AM05 gives TaRuNiAl (P4mm) a mean atomic volume of 14 Å³ per atom.
In the lab, YPtSb (F-43m) shows a volume of 23.05 Å³/atom (diffraction). SCAN predicts that half-Heusler YPtSb has a mean atomic volume of 23 Å³ per atom.
r²SCAN gives HfMoN2 (P-6m2) a mean atomic volume of 11 Å³ per atom.
In the lab, unstrained C (Fd-3m) shows a volume of 5.67 Å³/atom (diffraction). PBE+D3(BJ) gives diamond (C) (-1% (001) biaxial strain) a mean atomic volume of 6 Å³ per atom.